DFT results

With SCAN, we obtain for AlNaTe2 (I4/mcm) a volume of 29.1 Å³ per atom. Calculations on Ba2TiSnO6 (P4/mmm) with PBE yield a volume of 13.9 Å³ per atom. Calculations on ordered Ta0.5Nb0.5N (P-6m2) with PBEsol yield a volume of 10.6 Å³ per atom. Calculations on NaCl-type BrRb with LAK yield a volume of 40.7 Å³ per atom. Experiment gives it a volume of 40.65 Å³/atom (diffraction). With PET-OMAD-S (machine-learned potential), we obtain for β-CuSe (+0.8% equibiaxial strain in (001)) a volume of 19.2 Å³ per atom. When unstrained CuSe (P63/mmc) is measured, the volume is 19.31 Å³/atom (diffraction). With EAM (force field), we obtain for Mo2W (Fmmm) (-1% equibiaxial strain in (100)) a volume of 15.6 Å³ per atom. Calculations on Ba4Y2ScInSe10 (Cm) with PBEsol yield a volume of 28.5 Å³ per atom. With LDA, we obtain for LiAuS (Fddd) (+1% biaxial strain in the (100) plane) a volume of 17.7 Å³ per atom. Experiment gives unstrained LiAuS (Fddd) a volume of 18.69 Å³/atom (153 K, diffraction). With PET-MAD-S 1.6 (machine-learned potential), we obtain for cubic NSc (ε_[110] = -2.4%, uniaxial) a volume of 11.1 Å³ per atom. Experiment gives unstrained NSc (Fm-3m) a volume of 10.94 Å³/atom (diffraction). Calculations on rutile NbO2 with MACE-MPA-0 (machine-learned potential) yield a volume of 12.2 Å³ per atom. Measurements on NbO2 (I41/a) find a volume of 11.69 Å³/atom (diffraction). With PBEsol, we obtain for O6SnSr2Zr (I4/m) (-0.75% equibiaxial strain in (100)) a volume of 13.4 Å³ per atom. With PBEsol, we obtain for O3SnSr (R-3) a volume of 14.7 Å³ per atom. Experiment gives O3SnSr (Pnma) a volume of 13.13 Å³/atom (diffraction). Calculations on B10NiTb2 (Pbam) with PBE yield a volume of 9.8 Å³ per atom. Calculations on zincblende Si0.5Ge0.5 (F-43m) with GFN1-xTB (tight binding) yield a volume of 23.1 Å³ per atom. Calculations on InAu3O2 (Pmma) (+2.25% uniaxial strain along [001]) with PET-OMat-S (machine-learned potential) yield a volume of 19.9 Å³ per atom. Calculations on WMoS4 (P-6m2) with LDA yield a volume of 16.8 Å³ per atom. With MACE-MPA-0 (machine-learned potential), we obtain for HfSnS2Se2 (Cm) (+1.6% biaxial strain in the (001) plane) a volume of 26.4 Å³ per atom. With PBEsol, we obtain for ordered AlP0.25As0.75 (P-43m) (ε_[001] = -2%, uniaxial) a volume of 22.1 Å³ per atom. With PBE, we obtain for orthorhombic PtSi (Pnma) a volume of 15.4 Å³ per atom. Experimentally, it has a volume of 14.95 Å³/atom (diffraction). Calculations on BiLi2NbO6 (R3) (+1.2% equibiaxial strain in (0001)) with PBE yield a volume of 12.6 Å³ per atom. Calculations on TiNbO4 (Cmmm) with PBEsol yield a volume of 11.0 Å³ per atom. Calculations on Al3F6Li3N2 (P-4m2) (under 8 GPa) with PBE yield a volume of 8.7 Å³ per atom. Calculations on GaSb (I-4m2) (ε_[110] = -2.25%, uniaxial) with PBEsol yield a volume of 22.6 Å³ per atom. With MACE-MPA-0 (machine-learned potential), we obtain for Pb2Si6C7Ge (P3m1) a volume of 13.6 Å³ per atom. With PET-MAD-S 1.6 (machine-learned potential), we obtain for AsGaInSb (R3m) a volume of 28.6 Å³ per atom. With PBE, we obtain for In2LuY (Fm-3m) a volume of 26.0 Å³ per atom. Calculations on OPb (Pmn21) with optB86b-vdW yield a volume of 18.8 Å³ per atom. As measured, OPb (P4/nmm) has a volume of 19.65 Å³/atom (30 K, diffraction). Calculations on ordered Hf0.25Ti0.75O2 (P2) (+2% equibiaxial strain in (001)) with PET-OMAD-S+D3(BJ) (machine-learned potential) yield a volume of 10.7 Å³ per atom. Calculations on H6Hf3O4Pb (Fm-3m) (under 12 GPa) with PBEsol yield a volume of 9.7 Å³ per atom. With PBEsol, we obtain for O6Si2Sn (C2) a volume of 14.2 Å³ per atom. Calculations on GeZr (Fm-3m) with PBE yield a volume of 20.6 Å³ per atom. With PBEsol, we obtain for KLiO6Ta2 (R32) (under 8 GPa) a volume of 11.3 Å³ per atom.